DFT-PBE gives a thin (110)-oriented layer of As1 In1 (thickness t ≈ 9 Å) a theoretical band gap of 0.9 eV. DFT-PBEsol predicts that a thin (001)-oriented layer of Cl1 In1 (≈9 Å thick, In → Li substitution at the outermost In sites) has a theoretical band gap of 2.4 eV. DFT-r2SCAN gives α-Sn(110) [Fd-3m] (hydrogen-terminated film, 11.8 Å thick) a theoretical band gap of 0.5 eV. In experiments on bulk Sn (Fd-3m), the band gap is 0 eV (at an unstated temperature). r²SCAN+rVV10 predicts that zinc-blende AlP(110) [F-43m] (5.8 Å slab) has a theoretical band gap of 0.7 eV. When bulk AlP (F-43m) is measured, the band gap is 2.45 eV (300 K, indirect absorption edge). DFT (LDA) predicts that a two-dimensional structure of Re1 S4 W1 [Cm] (1L) has a theoretical band gap of 0.0 eV. DFT-PBEsol predicts that K2Na2H4SeS3 [Cm] has a theoretical band gap of 2.7 eV. rVV10 gives a two-dimensional structure of 2H-TaS<sub>2</sub> (2-layer-thick film) a theoretical band gap of 0.0 eV. LDA (VWN) gives a thin (100)-oriented layer of Ag1 In1 (thickness ≈ 12 Å, indexed as {101} in the underlying tetragonal cell) a theoretical band gap of 0.0 eV. DFT-HSE06 predicts that Al2 B3 In1 Sb6 [Cm] has a theoretical band gap of 0.0 eV. DFT-PBE predicts that NaCl-type ScS(110) (7.3 Å slab) has a theoretical band gap of 0.0 eV. In experiments on bulk ScS (Fm-3m), the band gap is 0 eV (metallic, no gap). TPSS gives Cr2 O4 V1 [Fd-3m] a theoretical band gap of 0.0 eV. DFT-HSE06 gives a two-dimensional structure of Mo1 Se2 a theoretical band gap of 2.2 eV. rev-vdW-DF2 predicts that D019 WIr<sub>3</sub>(0001) (8.8 Å slab) has a theoretical band gap of 0.0 eV. SCAN predicts that Si-I(110) (hydrogen-terminated film, 5.8 Å thick) has a theoretical band gap of 1.8 eV. When bulk Si (cubic, Fd-3m) is measured, the band gap is 1.09 eV (300 K). DFT-PBE gives HfTa2Mo3C6 [Pm] a theoretical band gap of 0.0 eV. DFT (LDA) predicts that rock-salt TiC(001) (8.6 Å slab) has a theoretical band gap of 0.0 eV. PBE+D3(BJ) gives Au1 Bi3 Ga2 [P6/mmm] a theoretical band gap of 0.0 eV. B3LYP gives Hf2ZrSnO8 [Pmmm] a theoretical band gap of 4.4 eV. SCAN gives a two-dimensional structure of Bi3 O2 S4 Sb1 a theoretical band gap of 2.1 eV. rSCAN gives Al1 As1 Ga1 P1 [Cm] a theoretical band gap of 1.6 eV. DFT-PBE gives a two-dimensional structure of O1 Pb1 a theoretical band gap of 2.5 eV. r²SCAN+rVV10 gives Hf1 Zr1(11-20) [P-6m2] (9.7 Å slab) a theoretical band gap of 0.0 eV. DFT-PBEsol gives Ca4 S5 Sr1(11-20) [R-3m] (4.0 Å slab) a theoretical band gap of 2.9 eV. DFT-r2SCAN gives Al5 As8 Ga3 [Cm] a theoretical band gap of 1.5 eV.